(110) BaF4Zn surface (Cmc21), 12.1 Å thick film by r2SCAN -> computed energy gap 5.29 eV
α-Si2Sr by PBE0+D3(BJ) -> computed largest eigenvalue gap in the neighborhood of the Fermi level 0.692 eV, computed energy gap between occupied and unoccupied states 0.692 eV; vs experiment: band gap = 0.04 eV (polycrystal, electrical transport)
HfNbAl6 (C2/m), Sn substituting for Al (next to 8 Al, 3 Hf and 1 Nb), 1 in 18 by PBEsol -> electronic density of states near the Fermi level (within about 0.4 eV) 0.242 states/eV per atom
K4SnTe4 (P-43m) by PBEsol -> a-axis length 7.138 Å
(101) CaFe2P2 surface (I4/mmm), 3.6 Å thick film by vdW-DF (remark: doubtful) -> electronic density of states near the Fermi level (within about 0.2 eV) 1.079 states/eV per atom
(010) O5Ta2 surface (Cmmm), 13.1 Å thick film by r2SCAN -> computed Eg (direct) 2.438 eV; vs experiment: bulk O5Ta2 (Amm2): band gap = 4.0 eV (powder, diffuse reflectance)
(110) zinc-blende BiGa surface, 8.9 Å thick film by PBEsol -> VBM depth below vacuum 4.09 eV
AsBa8Bi2P (Amm2) by MACE-MPA-0 (machine-learned potential) (remark: doubtful: the cell and its end members may not have kept one structure) -> enthalpy of mixing ΔH_mix from the Cmcm end members Ba4BiAs and Ba4BiP -0.804 meV atom⁻¹